When TiMo2S4Se2 [No. 164] is calculated with r²SCAN+rVV10, the formation energy is -0.95 eV per atom.
Experiment gives unstrained HgMoO4 (C2/c) a volume of 13.58 Å³/atom (diffraction). When HgMoO4 [No. 15] (+1.6% uniaxial deformation along [100]) is calculated with r2SCAN, the volume is 13.7 Å³ per atom.
We ran BEEF-vdW on BeC2 [P42/mnm] (remark: without LO-TO splitting) and found that its highest zone-center phonon is 1942 cm⁻¹.
We ran PBEsol on Ru3Zn [I4/mmm] (remark: without LO-TO splitting) and found that its highest zone-center phonon is 238 cm⁻¹.
We ran MACE-MPA-0 (machine-learned potential) on Zr2NbTiSi4 [Pm] and found that its volume is 16.4 Å³ per atom.
We ran PBEsol+D3(BJ) on BaMg3 [No. 47] (remark: doubtful) and found that its mean Fermi velocity is 4.619 10⁵ m/s.
When HfAsP [No. 129] is calculated with HSE06, the volume is 17.3 Å³ per atom.
When Fe2GaGe [No. 225] is calculated with PBEsol, the elastic constant C44 is 90.13 GPa, the Poisson's ratio (Hill average) is 0.315, the longitudinal speed of sound in a polycrystal is 5.962 km/s, the transverse speed of sound in a polycrystal is 3.097 km/s and the elastic Debye temperature is 457.3 K.